In the lab, ZnCN2 (I-42d) shows a band gap of 4.32 eV (indirect gap). DFT-r2SCAN gives ZnCN2 (I-42d) a computed bandgap of 3.86 eV. Experiment gives CaSnO3 (Pnma) an ionisation energy of 8.207 eV (film, 17 nm, in situ UPS). DFT-r2SCAN gives ilmenite-type CaSnO3 (0001) an E_vac − E_VBM of 4.40 eV. DFT-r2SCAN predicts that Cd4BeTe5 (R3m) has a ρ of 5.56 g/cc, an energy above the convex hull of competing phases of 59 meV/atom and an E_coh of 2.43 eV atom⁻¹. DFT-r2SCAN predicts that NiRhAs (Pnma) has an E_form of -0.40 eV atom⁻¹. r2SCAN+rVV10 predicts that Ga4As3N (P-43m) has an E_form of -0.29 eV atom⁻¹. DFT-r2SCAN predicts that NiCoAs2S2 (P21) has a maximum magnetic moment on an individual atom of 0.61 Bohr magnetons, a volume magnetization μ_0M of 0.13 T, a magnitude of the spin polarisation P at the Fermi energy of 100 % and an energy advantage of parallel spin alignment over the best alternative arrangement of 18 meV per magnetic atom. DFT-r2SCAN predicts that Co13Ir2 (0 2 3) (P-1) has a vacuum work function of 5.13 eV. r2SCAN, for its lowest face predicts that CoTeO4 (P21/c) has an E_surf of 0.78 J/m^2 and an ionisation potential (IP) of the facet of 6.59 eV. r2SCAN+rVV10 predicts that Dy3Se2 (R-3m) has a ρ of 8.33 g/cc, an energy above the convex hull of competing phases of 2 meV/atom and an electronic DOS g(E_F) of 0.49 per eV per atom. B3LYP gives Cu8Al7VO16 (R-3m) an average volume per atom of 10.4 Å^3/atom. DFT-r2SCAN predicts that CeRuAsN (0 0 1) (P4/nmm) (remark: on the Ce side of (001), O next to Ce, H to Ce and N) has a r2SCAN activation energy for dissociation of adsorbed H2O of 0.31 eV. r2SCAN+rVV10 predicts that BaPbSi2O6 (P21) has a ρ of 5.35 g/cc, an energy above the convex hull of competing phases of 37 meV/atom and an E_coh of 6.03 eV atom⁻¹. r2SCAN+rVV10 predicts that the (001) surface of CuAl5Te8 (P-42m) has a χ (semilocal DFT) of 3.94 eV and an ionisation potential from a semi-local functional of 5.02 eV. DFT-PBEsol predicts that Hf4NiGe4 (1 1 1) (Pnma) (no spin) has a γ_surf of 1.68 J/m^2. r2SCAN+rVV10 gives K2MgF4 (I4/mmm) a net spin moment of 0.00 μB/atom. Experimentally, OsSi (P213) has a band gap of 0.34 eV (cubic) and a band gap of 0.34 eV (cubic FeSi type, 300 K). DFT-HSE06 predicts that B20 OsSi has a computed minimum direct band gap of 1.19 eV and a computed band gap including spin-orbit coupling of 0.76 eV. DFT-r2SCAN predicts that MnCu3Si8P12 (P1) has a K_0 of 99 GPa. DFT-r2SCAN gives ErCo3Ni2 (P6/mmm) (remark: 4f moments left out) a maximum magnetic moment on an individual atom of 1.86 Bohr magnetons, a volume magnetization μ_0M of 0.84 T, a magnitude of the spin polarisation P at the Fermi energy of 70 % and an energy advantage of parallel spin alignment over the best alternative arrangement of 25 meV per magnetic atom. DFT-r2SCAN predicts that NdAsTe (1 0 1) (Pnma) (remark: 4f levels left out) has an E_vac − E_VBM of 4.21 eV. DFT-r2SCAN predicts that CaAl5 (Cmcm) has a square root of the Fermi-surface average of v_F² of 7.11 10⁵ m/s, an unscreened plasma frequency along a of 5.78 eV, a Drude plasma frequency for E ∥ b of 2.65 eV and an intraband plasma frequency for c-axis polarisation of 5.67 eV. DFT-r2SCAN predicts that the (1 1 0) face of atokite (Pd3Sn) has a γ_surf of 1.50 J/m^2. the study of a defect (r2SCAN, against HSE06's band edges) predicts that Al_Hf in MgHfN2 (I41/amd) has a defect formation energy E_f (E_F at midgap, most favorable chemical potentials) of 1.84 eV. r2SCAN+rVV10 predicts that the (111) surface of Cu2MgSiTe3Se (Cm) has a γ_surf of 0.55 J/m^2. DFT-HSE06 predicts that Ag2CdSnTe4 (I-4) has a computed bandgap of 0.81 eV. DFT-r2SCAN predicts that Zr2Zn2In (P4/mbm) has a shear modulus of elasticity of 52 GPa and a tensile modulus of 136 GPa. DFT-HSE06 predicts that MgZnSi2As4 (I-4) has a computed minimum direct band gap of 1.81 eV and a computed band gap including spin-orbit coupling of 1.75 eV. DFT-r2SCAN gives RbBiTe2 (R-3m) a shear modulus of elasticity of 16 GPa and a tensile modulus of 40 GPa. When Cs4PbCl6 (R-3c) is measured, the optical gap is 4.37 eV (optical absorption). DFT-HSE06 predicts that Cs4PbCl6 (R-3c) has a computed bandgap of 5.18 eV. DFT-HSE06 gives InSb2Se3 (P-3m1) a computed bandgap of 0.25 eV. DFT-r2SCAN gives pyrochlore Mn2In2O7 (1 1 0) (remark: may be polar) a γ_surf of 1.63 J/m^2. r2SCAN+rVV10, harmonic gives Ag2ZnIn2S5 (C2221) a lowest zone-centre optical mode frequency calculated with r2SCAN (negative if imaginary) of 23 cm⁻¹, a highest zone-centre mode frequency from r²SCAN, neglecting LO–TO splitting of 347 cm⁻¹, an ω_min at cell-doubling q-points (r2SCAN, negative if imaginary) of 19 cm⁻¹, a r2SCAN imaginary soft-mode frequency (most negative value, 0 if none) of 0 cm⁻¹, a maximum phonon frequency (r2SCAN) of 355 cm⁻¹ and a first moment of the normalized r2SCAN phonon density of states of 182 cm⁻¹. r2SCAN+rVV10 predicts that La2MgGeO6 (R-3) has a ρ of 6.73 g/cc, an energy above the convex hull of competing phases of -49 meV/atom and an E_coh of 6.34 eV atom⁻¹.